First-principles data

[DFT-PBEsol] fcc lanthanum: volume = 33.4 Å³ per atom; vs observed: volume = 37.13 Å³/atom (diffraction)